{"compound": "FeTeS", "space_group": "No. 31", "method": "hybrid DFT (HSE06)", "calculated electronic band gap [eV]": 1.37}
{"compound": "zinc-blende SiGe", "space_group": "F-43m", "system": "(110) surface, 3.9 Å film, hydrogen-capped", "method": "DFT (r2SCAN)", "calculated electronic band gap [eV]": 2.43, "experimental value": "Si0.5Ge0.5 (alloy, amorphous): optical gap = 1.43 eV (film, hydrogenated a-Si,Ge:H, about 50 at.% Ge, magnetron sputtered, Tauc plot)"}
{"compound": "PbGe", "space_group": "P3m1", "method": "AM05", "calculated electronic band gap [eV]": 0.00}
{"compound": "GeBi2Te4", "space_group": "R-3m", "system": "sheet, 2 layers", "method": "DFT (r2SCAN)", "calculated electronic band gap [eV]": 0.89, "experimental value": "bulk GeBi2Te4 (R-3m): optical gap = 0.23 eV (298 K)"}
{"compound": "Al₂InN₂As", "space_group": "No. 156", "system": "(11-20) facet, slab thickness = 3.5 Å", "method": "r²SCAN+D3(BJ)", "calculated electronic band gap [eV]": 2.14}
{"compound": "monoclinic zirconium oxide", "space_group": "No. 14", "method": "HSE06@PBE", "calculated electronic band gap [eV]": 5.57, "experimental value": "band gap = 5.83 eV (monoclinic, direct)"}
{"compound": "CuW", "space_group": "No. 67", "system": "(010) facet, slab thickness = 8.2 Å", "method": "DFT-LDA", "calculated electronic band gap [eV]": 0.00}
{"compound": "monoclinic PdBi₂", "system": "(110) facet, slab thickness = 8.2 Å", "method": "DFT-LDA", "calculated electronic band gap [eV]": 0.00, "experimental value": "bulk PdBi2 (C2/m): band gap = 0 eV (a metal, no gap)"}